Computed values

[WC] cubic LaCoO3 (Pm-3m): mean atomic volume = 10.9 Å³ per atom [experiment: volume 11.15 Å³/atom (diffraction)]
[GGA-PBEsol] tetragonal BrNi2Sb (P-4m2, #115), in the Ni2AsBr lattice: mean nearest-neighbour distance = 2.320 Å, average distance from the Sb site to its 4 nearest neighbors = 2.373 Å
[PET-OMat-S (machine-learned potential)] trigonal CdPbS2 (P3m1, #156): mean atomic volume = 30.8 Å³ per atom
[GGA-PBE] HAlO2 (Pmn21), at 10 GPa: low-frequency dielectric constant = 11.0
[r²SCAN] GeSe2 (P-3m1): electronic density of states near the Fermi level (within about 0.2 eV) = 0.171 states/eV per atom, average Fermi velocity = 3.037 10⁵ m/s
[r²SCAN] trigonal CrMo3N4 (P-3m1, #164): mean atomic volume = 9.5 Å³ per atom
[r²SCAN] hexagonal zinc germanium dinitride (P-6m2, #187) (remark: doubtful): electronic density of states near the Fermi level (within about 0.2 eV) = 0.315 states/eV per atom
[WC] rhombohedral LaO6SbZn2 (R-3, #148) (remark: doubtful: it includes the strain energy of another functional's geometry): formation energy = -2.00 eV atom⁻¹
[GGA-PBE] tetragonal CdHgTe2 (P4/mmm, #123): electronic density of states near the Fermi level (within about 0.2 eV) = 0.491 states/eV per atom, average Fermi velocity = 6.265 10⁵ m/s
[PBE0] rhombohedral AlGaO6Y2 (R3, #146): calculated E_gap = 6.04 eV
[GGA-PBE] tetragonal Hf2LaNaO6 (P4/mmm, #123), P = 6 GPa: mean atomic volume = 13.4 Å³ per atom
[GGA-PBEsol] tetragonal Ba2O6SnTi (P4/mmm, #123) (remark: doubtful): reciprocal of the direction-averaged inverse hole effective mass = 1.154 m0